With r2SCAN meta-GGA, we obtain for the (103) surface plane of Sc2RhIn (space group P4/mmm) an E_surf of 1.21 J/m^2.
With r2SCAN meta-GGA, we obtain for the (11-24) surface plane of CaCuSb (space group P6_3/mmc) an E_surf of 0.79 J/m^2.
When Cd3(PO4)2 (Cmce) is measured, the volume is 12.59 Å³/atom (diffraction). Calculations on Cd3(PO4)2 (cadmium phosphate) (space group P2_1/c) with r2SCAN meta-GGA yield a cell volume per atom of 13.3 Å³/atom.
With r2SCAN meta-GGA, we obtain for the (20-1) surface of GaTi6N3 (space group P21/m) an E_surf of 1.66 J/m^2.
With r²SCAN+rVV10, we obtain for the (10-11) surface of AuCd3 (space group P63cm) an E_surf of 0.97 J/m^2.
Experiment gives Ti (P63/mmc) a bulk modulus of 105 GPa (polycrystal, 298 K). With r2SCAN meta-GGA, we obtain for hcp titanium (spin-paired calculation) an incompressibility of 118 GPa.
Calculations on Re2C (space group Pbcn) with r2SCAN meta-GGA yield a theoretical density of 17.95 g cm⁻³, an E_compound − E_competing phases of 394 meV atom⁻¹, an E_coh of 7.26 eV per atom and an electronic DOS g(EF) of 0.50 per eV per atom.
With r2SCAN meta-GGA, we obtain for the (-111) surface plane of Ti4SnO10 (space group P-1) an E_surf of 0.72 J/m^2.
Calculations on Ti2C (space group I41/amd) with r2SCAN meta-GGA yield a formation energy per atom of -0.70 eV per atom.
With r2SCAN meta-GGA, we obtain for Rb2NiO2 (space group I4/mmm) a shear modulus G of 13 GPa and a Young's modulus of elasticity of 34 GPa.
Calculations on Hg8Zn3RhSe12 (space group P1) with r²SCAN+rVV10 yield a shear modulus G of 16 GPa and a Young's modulus of elasticity of 45 GPa.
With r2SCAN meta-GGA, we obtain for the (0001) surface plane of LaGdO2 (space group R-3m) an E_surf of 1.14 J/m^2.
Calculations on Ba6Pd2O (space group C2/c) with r2SCAN meta-GGA yield a formation energy per atom of -0.87 eV per atom.
With r2SCAN meta-GGA, we obtain for Cu3In3O8 (space group C2/m) an incompressibility of 150 GPa.
With r2SCAN meta-GGA, we obtain for the (100) surface plane of Sc2TiIr5B2 (space group P4/mbm) an E_surf of 2.63 J/m^2.
As measured, Lu5Ge3 (P63/mcm) has a formation enthalpy of -745 kJ/mol, or -0.965 eV per atom (give or take 0.023, at 298 K). Calculations on Lu5Ge3 (space group P63/mcm) with r2SCAN meta-GGA yield a formation energy per atom of -0.87 eV per atom.
With r2SCAN meta-GGA, we obtain for RuZn8Ge7As12P4 (space group P1) a formation energy per atom of -0.21 eV per atom.
With r2SCAN meta-GGA, we obtain for the (10-10) surface plane of SrPd3Zn2 (space group P6/mmm) an E_surf of 1.20 J/m^2.
With r2SCAN meta-GGA, we obtain for the (10-12) surface of Zr5Al4 (space group P63/mcm) (remark: perhaps lowered by a distortion) an E_surf of 1.83 J/m^2.
With r²SCAN+rVV10, we obtain for Sr2Ni2GeN (space group Immm) (remark: the magnetic order is undecided) a net magnetic moment μ of 0.18 μ_B/atom.
With HSE06 hybrid DFT, we obtain for FeTe (iron telluride) (space group Cmme) a calculated bandgap of 1.11 eV.
Calculations on a cobalt dopant on a silicon site in Cu2ZnSiTe2Se2 (space group C2) with r²SCAN, against HSE06's band edges yield a defect emission peak energy of 0.82 eV and a classical carrier capture barrier ΔEb of 3.36 eV.
In the lab, LiLa2RuO6 (P21/c) shows a volume of 12.20 Å³/atom (diffraction). With r²SCAN+U, we obtain for double perovskite LiLa2RuO6 a cell volume per atom of 12.3 Å³/atom.
When CuWO4 (P-1) is measured, the formation enthalpy is -1105 kJ/mol (298 K). Calculations on monoclinic wolframite-type copper tungstate with r2SCAN meta-GGA yield a formation energy per atom of -1.78 eV per atom.
With RPA on RPBE's orbitals, for r²SCAN+rVV10's lowest face, we obtain for α-LiAlO2 (space group R-3m) an E_surf (RPA) of 1.10 J/m^2.
With r²SCANh, we obtain for TaON (space group C2/m) a formation energy per atom of -2.15 eV per atom.
Calculations on the (110) surface plane of AgCdAlTe3 (space group I-42d) with r2SCAN meta-GGA yield an ionization potential (IP) of 5.59 eV.
With the study of adsorption in HSE06 (starting from r²SCAN's structures), we obtain for the (31-2) surface plane of Sc5GeTe4 (space group C2/m) an adsorption energy E_ads of O at the HSE06 level of -0.959 eV.
Calculations on Y2Ge3O9 (space group P6_3/m) with r2SCAN meta-GGA yield an electronic contribution to the dielectric constant from r2SCAN of 3.16.
With r²SCAN+rVV10, we obtain for the (001) surface plane of Ni2MnTe3 (space group Pmmn) a workfunction of 4.81 eV.
Calculations on half-Heusler yttrium palladium bismuthide with r²SCAN+rVV10 yield a theoretical density of 9.10 g cm⁻³, an E_compound − E_competing phases of -137 meV atom⁻¹ and an E_coh of 4.83 eV per atom.
Calculations on Hf3SnO8 (space group P2) with r2SCAN meta-GGA yield an electronic contribution to the dielectric constant from r2SCAN of 4.32.